Simulation summary

Within DFT-r2SCAN, tetragonal TiWAl6 (space group P4/mmm, tetragonal) is found to have a density of states at the Fermi level of 0.278 states/eV per atom.

Within DFT-r2SCAN, tetragonal BaSnO2S (space group P4/mmm, tetragonal) is found to have a density of states at the Fermi level of 0.068 states/eV per atom.

rocksalt terbium arsenide was studied in DFT-PBEsol, where its density of states at the Fermi level equals 2.513 states/eV per atom, its mean Fermi velocity equals 0.500 10⁵ m/s, its spin polarisation near the Fermi level equals -94.96 % and its largest spin moment on one atom equals 5.802 μB. In experiments on TbAs (Fm-3m), the ordered moment is 7.7 μB (powder, for Tb, neutron diffraction).

Within DFT-PBE, rhombohedral Sn2CGe (space group R3m, rhombohedral) is found to have a density of states at the Fermi level of 0.178 states/eV per atom and a mean Fermi velocity of 6.103 10⁵ m/s.

monoclinic PtNiCu2 (space group C2/m, monoclinic) (at 4.5 GPa) was studied in WC, where its density of states at the Fermi level equals 0.575 states/eV per atom and its mean Fermi velocity equals 4.664 10⁵ m/s.

trigonal Ir2TlSi2 (space group P-3m1, trigonal) was studied in optB86b-vdW, where its density of states at the Fermi level equals 0.279 states/eV per atom.

Within vdW-DF-cx, trigonal TiSSe (space group P-3m1, trigonal) is found to have a density of states at the Fermi level of 0.297 states/eV per atom.

rhombohedral InPb (space group R-3m, rhombohedral) was studied in SCAN, where its density of states at the Fermi level equals 0.424 states/eV per atom and its mean Fermi velocity equals 13.03 10⁵ m/s.

Within DFT-PBE, trigonal LaCuO2 (space group P3m1, trigonal) is found to have a density of states at the Fermi level of 0.163 states/eV per atom and a mean Fermi velocity of 1.631 10⁵ m/s.

tetragonal BaNi2As2 (+2.25% biaxial strain in (001), no Poisson relaxation) was studied in DFT (LDA), where its density of states at the Fermi level equals 0.734 states/eV per atom, its energy relative to the unstrained cell equals 11.80 meV/atom and its mean in-plane stress, positive in tension equals 4.237 GPa.

trigonal TaMoSe3Te (space group P3m1, trigonal) was studied in vdW-DF-cx, where its density of states at the Fermi level equals 0.768 states/eV per atom.

monoclinic SnGe (space group C2/m, monoclinic) was studied in DFT-r2SCAN, where its density of states at the Fermi level equals 0.441 states/eV per atom.

delta′-Ti2N (space group I41/amd) (+3% biaxial strain in the (001) plane) was studied in LDA (VWN), where its density of states at the Fermi level equals 0.512 states/eV per atom.

orthorhombic TiMo (space group Cmmm, orthorhombic) (at 16 GPa) was studied in DFT-PBE, where its density of states at the Fermi level equals 1.066 states/eV per atom and its mean Fermi velocity equals 4.907 10⁵ m/s.

Within LAK, cubic Sb (antimony) (space group Fm-3m, cubic) is found to have a density of states at the Fermi level of 0.719 states/eV per atom and a mean Fermi velocity of 13.42 10⁵ m/s.

Within DFT-PBE, NbZrCN (space group P4/mmm) (at 12 GPa) is found to have a density of states at the Fermi level of 0.330 states/eV per atom and a mean Fermi velocity of 8.282 10⁵ m/s.

fcc ruthenium was studied in DFT (LDA), where its density of states at the Fermi level equals 1.024 states/eV per atom, its mean Fermi velocity equals 7.082 10⁵ m/s, its shear modulus (Hill average) equals 215.4 GPa, its Young's modulus (Hill average) equals 539.3 GPa, its elastic constant C11 equals 551.9 GPa and its elastic constant C12 equals 267.4 GPa. Measurements on Ru (P63/mmc) find a shear modulus of 175 GPa (298 K) and a Young's modulus of 414 GPa (annealed).

tetragonal MnCo (space group P4/mmm, tetragonal) (-3% biaxial strain in (110), no Poisson relaxation) was studied in DFT-PBE, where its density of states at the Fermi level equals 0.991 states/eV per atom, its mean Fermi velocity equals 3.865 10⁵ m/s, its spin polarisation near the Fermi level equals 34.18 % and its largest spin moment on one atom equals 0.801 μB.

Within DFT-PBEsol, a sheet of V2Se2Te is found to have a density of states at the Fermi level of 0.723 states/eV per atom, a spin polarisation near the Fermi level of 52.39 % and a largest spin moment on one atom of 1.891 μB.

rhombohedral CoNi3Si4 (space group R3, rhombohedral) was studied in DFT-PBEsol, where its density of states at the Fermi level equals 0.238 states/eV per atom.

monoclinic Cu7Zn (space group P2/m, monoclinic) (ε_biax = +1.6% in the (001) plane) was studied in PW91, where its density of states at the Fermi level equals 0.286 states/eV per atom.

Within WC, KAu5 (space group P6/mmm) is found to have a density of states at the Fermi level of 0.240 states/eV per atom.

cubic CuW3 (space group Fm-3m, cubic) was studied in DFT-PBEsol, where its density of states at the Fermi level equals 1.144 states/eV per atom.

Within DFT-PBEsol, rhombohedral NaVSe2 (space group R-3m, rhombohedral) (same cell size and shape as NaInSe2) is found to have a density of states at the Fermi level of 1.224 states/eV per atom, a mean Fermi velocity of 1.249 10⁵ m/s, a spin polarisation near the Fermi level of 100 % and a largest spin moment on one atom of 1.939 μB.

Within DFT-PBE, tetragonal Cd4S2TeSe (space group P4mm, tetragonal) is found to have a density of states at the Fermi level of 0.130 states/eV per atom.

Within DFT-PBE, tetragonal NiWNb2Mo4 (space group P4/mmm, tetragonal) (ε_biax = +1% in the (001) plane) is found to have a density of states at the Fermi level of 1.268 states/eV per atom and a mean in-plane stress, positive in tension of 3.435 GPa.

Within WC, cubic Rb2TaCl6 (space group Fm-3m, cubic) is found to have a density of states at the Fermi level of 1.333 states/eV per atom.

Within DFT-PBE, monoclinic Cu7Ga (space group P2/m, monoclinic) is found to have a density of states at the Fermi level of 0.330 states/eV per atom.

Within revPBE, bcc tantalum is found to have a density of states at the Fermi level of 1.314 states/eV per atom, a mean Fermi velocity of 6.013 10⁵ m/s, a shear modulus (Hill average) of 69.30 GPa, a Young's modulus (Hill average) of 186.1 GPa, an elastic constant C11 of 270.4 GPa and an elastic constant C12 of 160.1 GPa. As measured, Ta (Im-3m) has a shear modulus of 69 GPa (bcc (A2)), a Young's modulus of 186 GPa (body-centered cubic, 298 K), a C11 of 266.04 GPa (bcc, single crystal, 298 K, adiabatic) and a C12 of 154.5 GPa (bcc, 298 K).

cubic BiI (bismuth monoiodide) (space group F-43m, cubic) was studied in LDA (VWN), where its density of states at the Fermi level equals 1.150 states/eV per atom and its mean Fermi velocity equals 3.560 10⁵ m/s.

monoclinic PtNiGeSi (space group P2_1, monoclinic) was studied in WC, where its density of states at the Fermi level equals 0.384 states/eV per atom.

Within PW91+U, monoclinic CdCu3O4 (space group Pm, monoclinic) is found to have a density of states at the Fermi level of 0.517 states/eV per atom.